CrWO₂Cl₄ (C2/m) by r2SCAN+U+rVV10 (remark: the magnetic order is undecided) -> net magnetic moment μ 0.50 Bohr magnetons per atom
Cs₂FeVSe₄ (P4₂22) by hybrid DFT (HSE06) -> HSE06-calculated average altermagnetic (AM) splitting of opposite-spin bands 0.137 eV
CrNb₅O₆ (P4/mmm) by DFT (r2SCAN) -> atomic volume 12.1 Å3/atom
Cs2AgInCl6 double perovskite (Fm-3m) by HSEsol -> atomic volume 28.1 Å3/atom [experimental value: volume 28.68 Å³/atom (213 K, diffraction)]